At the PBEsol on HSE06 bands+SOC level, As1 B4 P2 Sb1 (P-4m2) (-3% uniaxial strain along [001]) (remark: doubtful) shows an electron mobility at 300 K (mean over directions) of 1572 cm²/(V s), an electron mobility at 300 K (along the stress) of 264.8 cm²/(V s), an electron mobility at 300 K (across the stress, on average) of 2225 cm²/(V s), a hole mobility at 300 K (mean over directions) of 3007 cm²/(V s), a hole mobility at 300 K (along the stress) of 3026 cm²/(V s) and a hole mobility at 300 K (across the stress, on average) of 2997 cm²/(V s).
At the mTASK level, Cd2 Se3 Zn1 (P3m1) shows a theoretical smallest direct gap of 2.245 eV. Experimentally, Cd2 Se3 Zn1 (alloy, P63mc) has a band gap of 1.99 eV (295 K, photoluminescence).
According to r²SCAN, Pd1 Sn2 (I4/mcm) has a lowest optical phonon at the zone centre (negative if imaginary) of 58.08 cm⁻¹.
At the MACE-MPA-0+D3(BJ) (machine-learned potential) level, H1 S2 Sb1 (C2/m) (+2.4% biaxial strain in the (010) plane) shows a lowest optical phonon at the zone centre (negative if imaginary) of 47.02 cm⁻¹.
At the HSE06 level, Re1 Ti2 V9 (Cmmm) shows an energy of formation of -0.1 eV per atom.
At the r²SCAN level, ordered MgSn0.5Ge0.5N2 (Pc) shows a density of 4.798 g/cm³, a mean distance to the nearest neighbour of 1.940 Å, a lattice constant a of 5.328 Å, a lattice constant b of 5.713 Å, a lattice constant c of 8.576 Å and a β of the conventional cell of 128.3 °.
At the PET-OMat-S (machine-learned potential) level, Hf1 Pb1 Pd1 (F-43m) shows a longitudinal speed of sound in a polycrystal of 3.724 km/s, a transverse speed of sound in a polycrystal of 1.949 km/s and an elastic Debye temperature of 230.2 K.
At the SevenNet-l3i5+D3(BJ) (machine-learned potential) level, Cs3 F1 O4 Te1 (P-43m) (+1.5% biaxial strain in the (111) plane) shows an energy relative to the unstrained cell of 1.486 meV/atom and a mean in-plane stress, positive in tension of 0.575 GPa.